Calculated properties

DFT (PBEsol) predicts that Ca3 Se2 Te1 (space group P$\bar{3}$m1, no. 164) has an elastic Debye temperature of 301.9 K.
DFT (PBEsol) predicts that P3 Rh4 Y1 (space group P4/mmm, no. 123) has a formation energy of -1.0 eV per atom.
DFT (PBEsol) gives Cu2 La1 Mg2 (space group I4/mmm, no. 139) a resistivity times mean free path, ρλ (along c) of 10.31 10⁻¹⁶ Ω m².
SevenNet-0 (machine-learned potential) predicts that Al2 Co3 Nb1 (space group P4/mmm, no. 123) has a volume of 13 Å³ per atom.
AM05 predicts that As1 Nb1 P1 (space group C2/m, no. 12) (under +1.2% shear between [001] and [010]) has an energy relative to the unstrained cell of 0.819 meV/atom and a shear stress of 1.311 GPa.
PBEsol on HSE06 bands+SOC predicts that Ga2 In1 N3 (space group P3m1, no. 156) (+1.2% (0001) biaxial strain) has an electron mobility at 300 K (mean over directions) of 2418 cm²/(V s), an electron mobility at 300 K (in the strained plane, on average) of 2351 cm²/(V s), an electron mobility at 300 K (normal to the strained plane) of 2552 cm²/(V s), a hole mobility at 300 K (mean over directions) of 54.55 cm²/(V s), a hole mobility at 300 K (in the strained plane, on average) of 74.25 cm²/(V s) and a hole mobility at 300 K (normal to the strained plane) of 15.15 cm²/(V s). When Ga2 In1 N3 (alloy, P63mc) is measured, the electron mobility is 65 cm²/(V s) (film, doped, 300 nm, 1.7e+19 carriers per cm³, along c, 295 K, Hall mobility, mid-infrared optical Hall effect).
DD-r2SCANH gives Rb2AuCuSe2 (space group C2/m) a computed smallest direct gap of 3.174 eV.
DFT (PBEsol) gives In3 Li1 Sc3 Si2 (space group P$\bar{6}$2m, no. 189) (using the Sc$_3$CuIn$_3$Si$_2$ cell parameters) a resistivity from phonons at 300 K (in the basal plane) of 31.92 μΩ cm, a resistivity from phonons at 300 K (along c) of 39.57 μΩ cm, an electron-phonon coupling constant λ of 0.323 and an electrons' mean free path at 300 K of 6.353 nm.
vdW-DF3-opt2 gives In1 Sn1 (space group Pm$\bar{3}$m, no. 221) a volume of 27 Å³ per atom.
DFT (PBEsol) predicts that Co4 Si4 Ta1 Zr1 (space group Cmmm, no. 65) has a formation energy of -0.7 eV per atom.
HSE06+D3(BJ) gives PSe2S3F (space group P1) a volume of 23 Å³ per atom.
HSE06 hybrid DFT predicts that Au1 Ca2 Zn2 (space group Immm, no. 71) (remark: without LO-TO splitting) has a highest zone-center phonon frequency of 204 cm⁻¹.
r2SCAN meta-GGA predicts that Ag1 Ga2 Zr1 (space group P4/mmm, no. 123) ((001) plane strained biaxially by +3%, remaining dimensions unchanged) has a mean distance to the nearest neighbour of 2.932 Å, a shortest distance from Ag to its first shell of neighbours of 2.932 Å and a longest distance from Ag to its first shell of neighbours of 3.068 Å.
OFR2 gives Pt2 Rh1 Sc1 (space group P4/mmm, no. 123) (under uniaxial strain of -2% in the [100] direction) a volume of 15 Å³ per atom.
B3PW91 predicts that Li2B2ZrO6 (space group R-3m) has a computed smallest direct gap of 5.112 eV.
HSE06 hybrid DFT predicts that Ag5 Au2 (space group C2/m, no. 12) has a formation energy of 0.0 eV per atom.
HISS+SOC gives Ag1 Bi1 S4 Sn1 (space group Imma, no. 74) a computed smallest direct gap of 1.702 eV.
DFT (PBEsol) predicts that BeZn3SeTe3 (space group R3m) has a formation energy of -0.4 eV per atom.
r2SCAN meta-GGA predicts that Ag2 Cl6 Pb1 Sr1 (space group R$\bar{3}$, no. 148) has a volume of 29 Å³ per atom.
rVV10 gives Hf1 S4 Se6 Ti4 (space group P3m1, no. 156) (under uniaxial strain of -2.4% in the [1$\bar{1}$00] direction) a lowest optical phonon at the zone centre (negative if imaginary) of 14.66 cm⁻¹.
SevenNet-l3i5 (machine-learned potential) predicts that Ti3NbMoSi3 (space group P4mm) has a bulk modulus of 143 GPa.
r2SCAN meta-GGA gives As1 Ga1 P1 Tl1 (space group R3m, no. 160) (using the InGaPAs cell parameters) a lowest optical phonon at the zone centre (negative if imaginary) of 28.34 cm⁻¹.
HSE06 hybrid DFT gives Ba3HfZrTiO9 (space group P3m1) (+2% biaxial strain in the (0001) plane, other dimensions held) a computed smallest direct gap of 4.149 eV, an energy relative to the unstrained cell of 13.79 meV/atom and a mean in-plane stress, positive in tension of 7.600 GPa.
r2SCAN meta-GGA gives Be2 Mg1 Se3 (space group Cc, no. 9) a mean distance from the Se site to its first shell of neighbours of 2.295 Å.